Simulation summary

## GaAlO3 in Cm
DFT (PBE) results
shortest distance from Al to its first shell of neighbours: 1.791 Å
longest distance from Al to its first shell of neighbours: 2.027 Å

## Lu2O2S in P-3m1
MACE-MPA-0 (machine-learned potential) results
volume: 15.3 Å³/atom

## CaPbF4 in R-3m
WC results
lowest optical phonon at the zone centre (negative if imaginary): 87.90 cm⁻¹

## BaSrTi2O6 in Fm-3m, +3% uniaxial deformation along [111]
CHGNet 0.3.0 (machine-learned potential) results
remark: without LO-TO splitting
top optical phonon: 744 cm-1

## TiNbGa2 in Pmmm, under biaxial strain of -1.5% in the (001) plane
SCAN results
volume: 15.4 Å³/atom

## Heusler MnRh2Sn
PET-OMat-S (machine-learned potential) results
lowest optical phonon at the zone centre (negative if imaginary): 143.3 cm⁻¹

## Ga3NAs2 in P3m1
DFT (PBE) results
density of states within about 0.2 eV of the Fermi level: 0.103 states/eV per atom

## SbSBr, sheet
HSEsol results
calculated band gap: 0.93 eV

## open-framework Si (Si24)
modified Tersoff (force field) results
energy relative to the C2/m structure: 41.93 meV/atom

## Ga3AlP3As in Cm, under biaxial strain of -1.5% in the (010) plane
GLLB-SC results
mean electron mass: 0.39 m_e

## LaAgO3 in R-3c, initial space group R3c
DFT (PBE) results
remark: doubtful: it includes the strain energy of another functional's geometry
energy of formation: -1.70 eV/atom

## AlB3N3P in P3m1, at 1 GPa
GFN1-xTB (tight binding) results
density of states within about 0.2 eV of the Fermi level: 0.059 states/eV per atom

## GeS in P63mc
rev-vdW-DF2 results
volume: 25.2 Å³/atom
experiment: GeS (Pnma): volume = 20.48 Å³/atom (diffraction)

## BN in P-6m2, -0.8% biaxial strain in the (0001) plane
rev-vdW-DF2 results
lattice constant a: 2.490 Å
lattice constant c: 6.475 Å
density: 2.370 g/cm³
mean distance to the nearest neighbour: 1.438 Å
shortest distance from N to its first shell of neighbours: 1.438 Å
longest distance from N to its first shell of neighbours: 1.438 Å
experiment: unstrained BN (cubic (β), F-43m): density = 3480 kg/m³; unstrained BN (α-BN, graphite type, P-6m2): a = 2.504, c = 6.674 Å

## LiSbS2 in C2/c, +0.8% uniaxial deformation along [010]
DFT (PBEsol) results
energy relative to the unstrained cell: 0.170 meV/atom
uniaxial stress, positive in tension: 0.473 GPa

## Nb3MoO8 in Cmmm, -2% biaxial strain in the (100) plane
r2SCAN meta-GGA results
volume: 11.4 Å³/atom